Computed values

tetragonal ZrTiNbCu [P4/nmm, #129] by r2SCAN+rVV10 → volume 17.3 Å³ per atom
CsPb2BrF4 [P4/mmm] by r2SCAN+rVV10 → volume 22.0 Å³ per atom
Zr5Ta2B13 [P-6m2] by DFT (PBE) → volume 10.4 Å³ per atom
high-pressure LiCoPO4 by DFT (PBE) → volume 10.1 Å³ per atom; vs measured: LiCoPO4 (Pnma): volume = 10.15 Å³/atom (298 K, diffraction)
monoclinic La2Cr2C3 [C2/m, #12] by DFT (PBEsol) → volume 14.7 Å³ per atom
monoclinic LiAgCuO2 [C2/m, #12] by r2SCAN meta-GGA → volume 10.9 Å³ per atom
tetragonal CrVO5 [P4/n, #85] by r2SCAN+U+rVV10 → volume 12.0 Å³ per atom
tetragonal TlAuSe2 [P4/mbm, #127] by HSEsol → volume 26.6 Å³ per atom
Ir2As [Fm-3m], no spin by r2SCAN meta-GGA → volume 15.7 Å³ per atom
monoclinic EuAlSiN3 [Cc, #9] by r2SCAN meta-GGA → volume 12.1 Å³ per atom
rhombohedral UW2B6 [R-3m, #166] by r2SCAN meta-GGA → volume 9.7 Å³ per atom
KNaB2S4 [C2] by r2SCAN+rVV10 → volume 20.2 Å³ per atom
tetragonal LaCoAsH [P4/nmm, #129] by r2SCAN meta-GGA → volume 16.1 Å³ per atom
tetragonal HfCuSi2 [P4/nmm, #129] by DFT (PBE) → volume 15.3 Å³ per atom
hexagonal GdAuGe [P-6m2, #187] by r2SCAN meta-GGA → volume 21.4 Å³ per atom
rhombohedral Ca2YSbO6 [R3, #146] by r2SCANh → volume 13.4 Å³ per atom
cubic MgAu2In [Fm-3m, #225] by DFT (PBE) → volume 19.3 Å³ per atom
ZnWO4 [C2/m] by r2SCAN meta-GGA → volume 12.8 Å³ per atom; vs measured: ZnWO4 (P2/c): volume = 11.03 Å³/atom (diffraction)
monoclinic CaB2O4 [C2/c, #15], without spin polarization by r2SCAN+U → volume 9.3 Å³ per atom; vs measured: CaB2O4 (Pccn): volume = 10.35 Å³/atom (diffraction)
cubic CsI [F-43m, #216] by DFT (PBE) → volume 83.6 Å³ per atom; vs measured: CsI (Pm-3m): volume = 47.62 Å³/atom (diffraction)
tetragonal Th(SO4)(SeO4) [I-4m2, #119] by r2SCAN meta-GGA → volume 14.6 Å³ per atom
monoclinic Sb2O5 [C2/c, #15] by r2SCANh → volume 11.4 Å³ per atom; vs measured: volume = 11.37 Å³/atom (diffraction)
TlBiTe2 [R-3m], no spin by r2SCAN+rVV10 → volume 34.7 Å³ per atom
rhombohedral HfTiCoH4 [R3m, #160] by r2SCANh → volume 9.2 Å³ per atom
cubic Li2CuSn [F-43m, #216] by r2SCAN meta-GGA → volume 15.3 Å³ per atom; vs measured: volume = 15.49 Å³/atom (diffraction)
orthorhombic TcP4 [Pbca, #61] by r2SCAN meta-GGA → volume 15.7 Å³ per atom
Mn2F5 [Cmmm] by r2SCAN+U → volume 14.7 Å³ per atom
tetragonal Cs5GdS4 [I-4, #82] by DFT (PBE) → volume 45.6 Å³ per atom
trigonal Au4In3Sn3 [P3m1, #156] by r2SCAN meta-GGA → volume 23.6 Å³ per atom
Rb2KVF6 [Fm-3m] by r2SCAN+U → volume 17.5 Å³ per atom; vs measured: volume = 17.36 Å³/atom (diffraction)
monoclinic Sr2BiO3I [P21/m, #11] by r2SCAN+rVV10 → volume 23.3 Å³ per atom
cubic PdSb2 [Pa-3, #205] by r2SCAN meta-GGA → volume 23.2 Å³ per atom; vs measured: volume = 22.45 Å³/atom (diffraction)